First-principles data

We ran r²SCAN+U on MnInVF6 (C2) and found that its heat of formation is -2.77 eV atom⁻¹.

We ran r2SCAN meta-GGA on Pd7Zn (I4/mmm) and found that its heat of formation is -0.18 eV atom⁻¹.

We ran r²SCAN+rVV10 on Na5H29I2O24 (P-1) and found that its heat of formation is -1.08 eV atom⁻¹.

When La2Pd4AuZn3 (P-4m2) is calculated with r2SCAN meta-GGA, the heat of formation is -0.67 eV atom⁻¹.

When MgHf2In5 (Pbam) is calculated with r2SCAN meta-GGA, the heat of formation is -0.18 eV atom⁻¹.

When Ni2RuRh5 (I4/mmm) is calculated with r2SCAN meta-GGA, the heat of formation is 0.06 eV atom⁻¹.

When Mg3Pd4Si (I4/mmm) is calculated with r2SCAN meta-GGA, the heat of formation is -0.68 eV atom⁻¹.

We ran r2SCAN meta-GGA on Zr5TiIn6 (Immm) and found that its heat of formation is -0.40 eV atom⁻¹.

We ran r2SCAN meta-GGA on Rh4Ge3Si (Pm) and found that its heat of formation is -0.62 eV atom⁻¹.

We ran r2SCAN meta-GGA on NbFe4Ni (F-43m) and found that its heat of formation is 0.04 eV atom⁻¹.

We ran r2SCAN meta-GGA on Na3RhH6 (Pnma) and found that its heat of formation is -0.41 eV atom⁻¹.

We ran r2SCAN meta-GGA on K3Cd2PuO6 (C2/m) and found that its heat of formation is -1.98 eV atom⁻¹.

We ran r2SCAN meta-GGA on Ba2Mg9In3 (C2/c) and found that its heat of formation is -0.25 eV atom⁻¹.

When SrB2S4 (I4/m) is calculated with r2SCAN meta-GGA, the heat of formation is -1.04 eV atom⁻¹.

When C9H17NO2 (P-1) is calculated with r²SCAN+rVV10, the heat of formation is -0.30 eV atom⁻¹.

We ran r2SCAN meta-GGA on Sc4AuSnN (Cmcm) and found that its heat of formation is -1.10 eV atom⁻¹.

We ran r²SCAN+rVV10 on Cs2YScSe4 (P-3m1) and found that its heat of formation is -1.95 eV atom⁻¹.

When CaCrRhP2 (I-4m2) is calculated with r2SCAN meta-GGA, the heat of formation is -0.94 eV atom⁻¹.

We ran r2SCAN meta-GGA on Ni4PdPt (F-43m) and found that its heat of formation is 0.04 eV atom⁻¹.

We ran r2SCAN meta-GGA on Ba2CaBiO6 (Fm-3m) and found that its heat of formation is -2.24 eV atom⁻¹.

We ran r2SCAN meta-GGA on Mg4TiZn5 (P4/mmm) and found that its heat of formation is -0.10 eV atom⁻¹.

When V2AuGa (P4/mmm) is calculated with r2SCAN meta-GGA, the heat of formation is -0.29 eV atom⁻¹.

We ran r²SCAN+rVV10 on CaLa2N (R3m) and found that its heat of formation is -0.77 eV atom⁻¹.

When CsZnO (Immm) is calculated with r²SCAN+rVV10, the heat of formation is -1.22 eV atom⁻¹.

When Bi5Al3Br12 (R-3c) is calculated with r²SCAN+rVV10, the heat of formation is -0.90 eV atom⁻¹.

When BaIr2GeP (I4mm) is calculated with r2SCAN meta-GGA, the heat of formation is -0.88 eV atom⁻¹.

When Ag3Sn (Pmmn) is measured, the formation enthalpy is -18.76 kJ/mol (298.15 K, solid-state EMF at 327-427 K). When Ag3Sn (P6_3/mmc) is calculated with r2SCAN meta-GGA, the heat of formation is 0.02 eV atom⁻¹.

When Fe2Pt (C2/m) is calculated with r2SCAN meta-GGA, the heat of formation is -0.21 eV atom⁻¹.

We ran r2SCAN meta-GGA on CsNpPuO6 (C2/m) and found that its heat of formation is -2.91 eV atom⁻¹.

When RaEuFe2O5 (I4/mmm) is calculated with r²SCAN+U, the heat of formation is -2.40 eV atom⁻¹.

When Sc3Mg3Pt2Au (P-62m) is calculated with r2SCAN meta-GGA, the heat of formation is -0.83 eV atom⁻¹.

We ran r2SCAN meta-GGA on quaternary Heusler MnFeNiGa (F-43m) and found that its heat of formation is -0.17 eV atom⁻¹.